- rhombohedral TiSHBr [R3m, no. 160], constrained to the TiSHCl lattice: HSE06+D3 calculated minimum vertical band gap 2.334 eV, median energy of optical transitions 5.547 eV
- monoclinic Hf2Ti2SnS10 [C2/m, no. 12]: rev-vdW-DF2 calculated minimum vertical band gap 0.618 eV
- orthorhombic CsPbBr3 [Pnma], -1.6% uniaxial strain along [010]: MGGAC calculated minimum vertical band gap 3.811 eV
- trigonal Cs2YScSe4 [P-3m1, no. 164], +2.4% (11-20) biaxial strain: r²SCAN calculated minimum vertical band gap 2.291 eV
- monoclinic Li4Si2S5O [Cm, no. 8]: r²SCAN calculated minimum vertical band gap 1.488 eV
- tetragonal ordered Si0.5Ge0.5 [P-4m2, no. 115], +1% (100) biaxial strain: B3LYP calculated minimum vertical band gap 1.719 eV, median energy of optical transitions 5.061 eV
- KNa4Cl5 [Immm]: HISS+SOC calculated minimum vertical band gap 6.972 eV
- gamma-trisilicon tetranitride [Fd-3m, no. 227], +1.6% [110] uniaxial strain: r2SCAN0 calculated minimum vertical band gap 5.638 eV [experimental value: unstrained Si3N4 (γ, spinel, Fd-3m): band gap 5.05 eV]
- CaF2 [Fm-3m]: AM05 calculated minimum vertical band gap 7.579 eV [experimental value: smallest direct gap 12.1 eV (far-UV reflectance)]
- Cu2SnSe2Te [Imm2], on the lattice of Cu2SnS2Te: r²SCAN calculated minimum vertical band gap 0.151 eV
- hexagonal Cd6Se5S [P-62m, no. 189]: HSE calculated minimum vertical band gap 0.947 eV
- monoclinic C8H2F4O4 [C2/m, no. 12], under an applied pressure of 4.5 GPa: HSEsol calculated minimum vertical band gap 5.256 eV
- orthorhombic B6NP5 [Pmm2, no. 25], +3% (001) biaxial strain: HSE calculated minimum vertical band gap 1.622 eV, median energy of optical transitions 7.338 eV, E_strained − E_unstrained 24.22 meV atom⁻¹, mean biaxial stress (tension positive) 11.88 GPa
- hexagonal dilithium peroxide, +1.5% [1-100] uniaxial strain: HSE calculated minimum vertical band gap 4.631 eV, median energy of optical transitions 12.79 eV, E_strained − E_unstrained 0.690 meV atom⁻¹, axial stress under uniaxial loading (tensile positive) 2.224 GPa [experimental value: unstrained LiO (P63/mmc): optical gap 3.0 eV (powder, 295 K, UV/Vis diffuse reflectance)]
- monoclinic CsAgS3 [C2/c, no. 15]: revM06 calculated minimum vertical band gap 4.252 eV
- tetragonal CsNa2SbSe4 [I-42m, no. 121]: LDA calculated minimum vertical band gap 1.438 eV